DFT results

With DFT-PBEsol, we obtain for La2NiO4 (I4/mmm) a N(E) within ~0.2 eV of E<sub>F</sub> of 0.468 states/eV per atom, a spin polarisation near the Fermi level of -68.61 % and a highest spin magnetic moment among all atomic sites of 0.592 Bohr magnetons. Measurements on La2NiO4 (phase not stated) find an ordered moment of 1.68 μB (for Ni, neutron diffraction).
Calculations on SnSi<sub>2</sub>O<sub>6</sub> (No. 5) with rigid-ion Morse (force field) yield a V/N of 14.8 Å³ per atom.
With DFT-PBEsol, we obtain for ThGa (No. 62) (+1.5% uniaxial strain along [001]) a V/N of 24.8 Å³ per atom. Experiment gives unstrained ThGa (Pnma) a volume of 25.58 Å³/atom (diffraction).
Calculations on Rb2KVF6 (Fm-3m) (-3.6% uniaxial strain along [111]) with DFT-PBE yield a N(E) within ~0.2 eV of E<sub>F</sub> of 0.739 states/eV per atom, a spin polarisation near the Fermi level of 100 %, a highest spin magnetic moment among all atomic sites of 1.638 Bohr magnetons, an energy relative to the unstrained structure of 1.790 meV per atom and a stress along the uniaxial loading direction (positive for tension) of -1.076 GPa.
With vdW-DF-C09, we obtain for 2H-gallium antimonide (+1% biaxial strain in the (0001) plane, other dimensions held) an energy relative to the unstrained structure of 2.284 meV per atom and a mean biaxial stress (tension positive) of 1.206 GPa.
Calculations on wurtzite AlSb (P63mc) (+0.5% biaxial strain in the (11-20) plane) with HSE06@PBE yield a theoretical energy band gap of 1.57 eV. Experimentally, unstrained AlSb (F-43m) has a band gap of 1.6 eV.
With DFT (LDA), we obtain for AsSb3 (Cm) (+0.5% biaxial strain in the (100) plane) a V/N of 27.6 Å³ per atom.
Calculations on willemite-II silicon nitride (No. 220) with GFN1-xTB (tight binding) yield an average electron effective mass of 0.76 mₑ. In experiments on Si3N4 (amorphous), the electron mass is 0.5 m_e (film, approximate value).
With PBE+SOC, we obtain for ZrTaSi<sub>4</sub> (No. 22) a theoretical energy band gap of 0.00 eV.
With GFN1-xTB (tight binding), we obtain for Ge<sub>2</sub>SiC (No. 160) (at 6 GPa) a V/N of 16.4 Å³ per atom.
Calculations on HfZrN2 (P-6m2) (-0.8% biaxial strain in the (0001) plane) with DFT (LDA) yield an out-of-plane strain ε<sub>⊥</sub> for the (0001) orientation of 0.420 %.
With PBE+D3(BJ), we obtain for SnBi<sub>2</sub>Sb<sub>2</sub>Te<sub>7</sub> (No. 164) (at 1 GPa) a V/N of 31.5 Å³ per atom.
With PET-OMat-S (machine-learned potential), we obtain for a nanosheet of WMoSe<sub>4</sub> (+3% biaxial strain in its plane) an energy relative to the unstrained structure of 22.28 meV per atom and a mean in-plane stress (σ<sub>xx</sub> + σ<sub>yy</sub>)/2 (negative in compression) of 3.600 N/m.
Calculations on VSnS4 (C2/m) (+2.4% uniaxial strain along [001]) with DFT (LDA) yield a magnetization M of 0.02 Bohr magnetons per atom.
With DFT-PBE, we obtain for Ta<sub>2</sub>O<sub>5</sub> (tantala) (No. 139) a V/N of 18.8 Å³ per atom. Measurements on Ta2O5 (Pmmm) find a volume of 12.73 Å³/atom (diffraction).
Calculations on ZnGe2HfO5 (P3m1) with r2SCAN+rVV10 (remark: without LO-TO splitting) yield an ω<sub>max</sub>(Γ) of 603 1/cm.
Calculations on Ga3V3N8 (P-6) (+0.8% uniaxial strain along [11-20]) with MACE-MPA-0 (machine-learned potential) yield an energy relative to the unstrained structure of 0.148 meV per atom and a stress along the uniaxial loading direction (positive for tension) of 0.408 GPa.
Calculations on HfZrO<sub>4</sub> (HZO) (No. 166) (at 1.5 GPa) with MACE-MPA-0 (machine-learned potential) yield a V/N of 11.1 Å³ per atom.
Calculations on B82 Ni<sub>2</sub>In with DFT (LDA) (remark: doubtful) yield a N(E) within ~0.2 eV of E<sub>F</sub> of 0.649 states/eV per atom.
With DFT-r2SCAN, we obtain for In<sub>6</sub>NP<sub>3</sub>Sb<sub>2</sub> (No. 156) (-1.6% uniaxial strain along [1-100]) a cell length a of 4.169 Å, a lattice parameter c of 21.02 Å, a crystallographic density D<sub>x</sub> of 5.393 g/cm³, a mean distance to the closest neighbouring atom of 2.510 Å, a shortest center-to-vertex distance in the P coordination polyhedron of 2.517 Å and a longest P–neighbour distance in the first coordination sphere of 2.598 Å.
With DFT-PBE, we obtain for Al<sub>2</sub>NP (No. 115) (+1.6% biaxial strain in the (110) plane) an energy relative to the unstrained structure of 4.476 meV per atom and a mean biaxial stress (tension positive) of 2.891 GPa.
With PW91, we obtain for InGaSeTe (No. 132) (remark: doubtful: it includes the strain energy of another functional's geometry) an energy relative to the ordered Fmmm structure of 0.386 meV per atom.
Calculations on TiNbN<sub>2</sub> (No. 227) with MACE-MPA-0 (machine-learned potential) yield a v<sub>t</sub> (polycrystal) of 4.319 km/s and a Debye temperature derived from elastic moduli of 663.0 K.
With SevenNet-l3i5 (machine-learned potential), we obtain for CrMoO6 (P4mm) a V/N of 15.4 Å³ per atom.